Computed values

## hexagonal SrCdSn (P6$_{3}$mc)
DFT-PBE results
E$_{form}$: -0.54 eV atom⁻¹

## monoclinic ordered ZnSiAs$_{0.5}$P$_{1.5}$ (C2)
r²SCANh results
mean atomic volume: 19.5 Å³ per atom

## LuSiNS2 (P21)
DFT-HSE06 results
mean atomic volume: 17.6 Å³ per atom

## rock-salt MgS (Fm-3m)
DFT-PBE results
mean atomic volume: 17.9 Å³ per atom
experiment: volume = 17.61 Å³/atom (diffraction)